Simulation summary

CsLuS2 in R-3m by r2SCAN+rVV10 => theoretical density 5.63 g/cm3, decomposition energy (negative if stable) -87 meV per atom, E_coh 4.98 eV/atom
Sillén-type BaBiO2Br in Cmcm by hybrid DFT (HSE06) => calculated minimum direct energy gap 4.33 eV
GaAs, doped with 10^20.7 cm⁻³ Cd, grown at 1000 °C with anion share 0 by r2SCAN => log₁₀(p/cm⁻³) 20.55, acceptor ionization energy 0.0278 eV, supersaturation of the dopant 0.786 eV
BaPtP in P21/c, (001) surface by DFT (r2SCAN) => surface energy per unit area 0.70 J m-2
AlVO4 in P-1, triclinic by DFT (r2SCAN) => theoretical density 3.33 g/cm3, decomposition energy (negative if stable) -36 meV per atom, E_coh 6.13 eV/atom
Rb3NaW2O8 in P-3m1, trigonal by DFT (r2SCAN) => theoretical density 4.98 g/cm3, decomposition energy (negative if stable) 1 meV per atom, E_coh 5.36 eV/atom
pyrochlore Cd2Sb2O7, neutral O vacancy (VO), O-rich growth conditions by DFT (r2SCAN) => energy of formation 3.33 eV
antiperovskite La3InO in Pm-3m, cubic by optB86b-vdW => ΔHf -1.52 eV/atom
ilmenite-type NaBiO3 by r2SCAN+rVV10 => magnetic moment per atom 0.00 μB/atom
K4FeCrO8 in Cm, monoclinic by r2SCAN+U => calculated bandgap 2.18 eV
Sr2ScAlO5 in Ima2, orthorhombic by r2SCAN+rVV10 => ΔHf -3.46 eV/atom
Ba3Gd2Y2O9 in R3, rhombohedral by DFT (r2SCAN) => calculated minimum direct energy gap 3.99 eV
Σ5(310) Al boundary containing Au and Mg solutes by PBE => GB energy -0.181 J m-2, work of separation W_sep 1.71 J m-2, solute segregation energy -0.538 eV per solute
Cd knocked out of GaP by PBEsol Born-Oppenheimer dynamics with relativistic knock-on kinematics => min. incident e⁻ energy for displacement 284 keV
Ta9Bi in Pmmn, orthorhombic by r2SCAN+rVV10 => magnetic moment per atom 0.00 μB/atom
K2ZrO3 in Cmcm by r2SCAN+rVV10 => mean atomic volume 17.6 Å³ per atom [lab value: K2ZrO3 (Pnma): volume 18.20 Å³/atom (diffraction)]